CrFe$_{2}$BAs (space group Cmcm, no. 63) by DFT-PBE → maximum local spin moment 2.050 μB
Eu2SrGe3O9 (space group C2/c) by PBE+U → maximum local spin moment 6.730 μB
cesium vanadium bromide CsVBr$_{3}$ (space group P6$_{3}$/mmc, no. 194), (10$\bar{1}$0) biaxial strain, ε = +4.5% by DFT (LDA) (remark: not the ground state) → maximum local spin moment 2.515 μB [lab value: unstrained CsVBr3 (P63/mmc): ordered moment = 1.87 μB (for V, neutron diffraction)]
manganese zinc fluoride Mn$_{3}$ZnF$_{8}$ (space group P$\bar{4}$2m, no. 111), -2.4% [001] uniaxial strain by DFT-PBEsol → maximum local spin moment 4.467 μB, E$_{strain}$ 3.066 meV per atom, σ$_{uniaxial}$ (tensile > 0) -3.307 GPa
H$_{12}$CrAs$_{4}$Cl$_{2}$I (space group C2/m, no. 12) by DFT (LDA) → maximum local spin moment 3.075 μB
sodium lithium chromium oxide Na$_{2}$Li$_{6}$CrO$_{6}$ (space group P6$_{3}$cm, no. 185) by DFT-r2SCAN → maximum local spin moment 1.840 μB
ruthenium oxide Ru$_{3}$O$_{4}$ (space group Fd$\bar{3}$m, no. 227), lattice fixed to that of Fe$_{3}$O$_{4}$ by LDA+U → maximum local spin moment 0.249 μB
lanthanum thallium vanadium oxide La$_{2}$Tl$_{2}$V$_{3}$O$_{10}$ (space group I4/mmm, no. 139) by PBE+U → maximum local spin moment 1.010 μB
Lu2FeIn3 (space group P63/mmc) by DFT-PBE → maximum local spin moment 2.350 μB
CdI2-type manganese diiodide, at p = 2 GPa by rev-vdW-DF2 (remark: not the ground state) → maximum local spin moment 4.313 μB [lab value: MnI2 (hexagonal, P-3m1) at ambient pressure: ordered moment = 4.6 μB (for Mn, neutron diffraction)]
calcium gold manganese oxide Ca$_{4}$AuMnO$_{6}$ (space group Cmcm, no. 63) by DFT-r2SCAN → maximum local spin moment 3.970 μB
sodium lithium chromium fluoride NaLiCr$_{2}$F$_{8}$ (space group Immm, no. 71), (100) biaxial strain, ε = +1.6% by revPBE → maximum local spin moment 2.772 μB
V2NiO3F3 (space group Pc) by DFT-r2SCAN → maximum local spin moment 1.830 μB
lutetium cobalt oxide LuCo$_{7}$O$_{12}$ (space group Immm, no. 71) by DFT-r2SCAN → maximum local spin moment 1.910 μB
MnNi3F8 (space group P2/m), -2.4% biaxial strain in the (001) plane by DFT-PBEsol → maximum local spin moment 4.392 μB, E$_{strain}$ 4.963 meV per atom, direction-averaged in-plane stress σ$_{ip}$ (positive for tension) -2.608 GPa
potassium bismuth ruthenium oxide KBiRu$_{2}$O$_{6}$ (space group Imm2, no. 44), -4.5% [001] uniaxial strain by DFT-HSE06 → maximum local spin moment 1.428 μB
cubic perovskite potassium trifluoronickelate (space group Pm$\bar{3}$m, no. 221) by DFT-HSE06 → maximum local spin moment 1.756 μB [lab value: ordered moment = 2.2 μB (perovskite, for Ni)]
potassium chromium disulfide (space group R$\bar{3}$m, no. 166), (0001) biaxial strain, ε = -1.2% by DFT-r2SCAN → maximum local spin moment 3.076 μB, E$_{strain}$ 2.649 meV per atom, direction-averaged in-plane stress σ$_{ip}$ (positive for tension) -1.696 GPa [lab value: unstrained KCrS2 (R-3m): ordered moment = 3.04 μB (powder, for Cr, neutron diffraction)]
scandium bismuth manganese oxide ScBiMn$_{2}$O$_{6}$ (space group R3, no. 146), +2.4% [0001] uniaxial strain by DFT (LDA) → maximum local spin moment 4.254 μB
vanadium tungsten selenide VWSe$_{4}$, free-standing 2D crystal by HSE03 → maximum local spin moment 1.152 μB
rhombohedral Ba2LaRuO6 (space group R-3) by DFT-PBE → maximum local spin moment 1.908 μB [lab value: Ba2LaRuO6 (P-1): ordered moment = 1.96 μB (powder, for Ru, neutron diffraction)]
rhodochrosite (manganous carbonate) by DFT-PBE → maximum local spin moment 4.495 μB [lab value: ordered moment = 5 μB (calcite, for Mn)]
rubidium chromium oxide Rb$_{4}$Cr$_{5}$O$_{12}$ (space group P1, no. 1) by DFT-r2SCAN → maximum local spin moment 2.920 μB
intermetallic YNi$_{5}$Sn (space group Pnma, no. 62) by DFT-PBE → maximum local spin moment 0.000 μB
V$_{2}$SSe$_{2}$ (space group P$\bar{3}$m1, no. 164), at p = 2 GPa by PBE+D3(BJ) → maximum local spin moment 1.748 μB
copper manganese oxide CuMnO$_{2}$ (space group C2/m, no. 12), -1.5% [010] uniaxial strain by DFT-PBE → maximum local spin moment 3.619 μB [lab value: unstrained CuMnO2 (C2/m): ordered moment = 3.03 μB (for Mn, 4 K, neutron powder diffraction)]
zinc niobium vanadium oxide Zn$_{2}$NbVO$_{7}$ (space group Ima2, no. 46) by DFT-r2SCAN → maximum local spin moment 0.000 μB
rubidium cesium copper bromide RbCsCuBr$_{4}$ (space group I$\bar{4}$m2, no. 119) by revPBE (remark: doubtful: the run may have ended in a false, metastable or unconverged electronic or spin state) → maximum local spin moment 0.000 μB
SbFeO3 (space group R3m) by vdW-DF-C09 (remark: not the ground state) → maximum local spin moment 2.938 μB
spinel ZnCr$_{2}$Se$_{4}$ by DFT (LDA) → maximum local spin moment 3.207 μB [lab value: ordered moment = 3.04 μB (for Cr, 1.5 K, powder neutron diffraction)]
sodium thallium iron oxide Na$_{4}$Tl$_{2}$Fe$_{3}$O$_{6}$ (space group C2/c, no. 15) by DFT-r2SCAN → maximum local spin moment 3.550 μB
magnesium vanadium oxide Mg$_{6}$VO$_{8}$ (space group I4/mmm, no. 139) by PBE+U → maximum local spin moment 0.980 μB